Calculated properties

cobalt nickel arsenide CoNiAs [F-43m, No. 216] | r2SCAN | cell volume per atom: 12.9 A^3/atom
yttrium scandium gallium nitride Y₆ScGaN₈ [P2/m, No. 10] | optB88-vdW (remark: doubtful: it includes the strain energy of another functional's geometry) | enthalpy of formation: -1.94 eV per atom
Ti₃B₂O [C2/m, No. 12] | r2SCAN+D3(BJ)-ATM | cell volume per atom: 10.7 A^3/atom
Co₃Pt₅ intermetallic [Pmm2, No. 25], on the lattice of Co3Ni5 | r2SCAN | D(E) averaged from about 0.2 eV below to about 0.2 eV above E_F: 0.749 states/eV per atom | spin polarisation near the Fermi level: -32.29 % | highest spin moment of any atom: 1.890 μB
lanthanum platinum aluminum oxide LaPtAlO₆ [P312, No. 149], -1% biaxial strain in the (10-10) plane | BLYP | D(E) averaged from about 0.2 eV below to about 0.2 eV above E_F: 0.918 states/eV per atom | total energy per atom referenced to zero strain: 1.520 meV/atom | direction-averaged in-plane stress σ_ip (positive for tension): -1.886 GPa
lead cadmium tin sulfide PbCdSn₂S₄ [I4/mmm, No. 139] | r2SCAN | enthalpy of formation: -0.52 eV per atom
Ag₂CdSnSTe₃ [Cc, No. 9] | MS-B86bl (remark: doubtful: it includes the strain energy of another functional's geometry) | enthalpy of formation: -0.21 eV per atom
calcium scandium tantalum oxide Ca₂ScTaO₆ [Fm-3m, No. 225], on the lattice of Ca2ScBiO6 | HSE06 | average nearest-neighbor distance: 2.174 Å | avg. NN distance at the Ta site (6 neighbors): 1.984 Å
titanium sulfide Ti₂S [P6₃/mmc, No. 194] | LDA | cell volume per atom: 15.2 A^3/atom; vs experimental value: Ti2S (Pnnm): volume 14.72 Å³/atom (diffraction)
Sc₂AgZn intermetallic [Pmma, No. 51], +1% biaxial strain in the (001) plane | r2SCAN | longest Zn–X distance (X = first-shell neighbor): 3.427 Å | strain component in the direction normal to (001): -0.663 %
SbAlCl6 [C2/m], +0.5% biaxial strain in the (010) plane | HSE06+D3 | theoretical E_g (direct): 4.609 eV | total energy per atom referenced to zero strain: -0.004 meV/atom | direction-averaged in-plane stress σ_ip (positive for tension): 0.024 GPa
Sr2Ga2Se5 [Ima2], on the lattice of Sr2In2Se5 | HSE06 | theoretical E_g (direct): 0.598 eV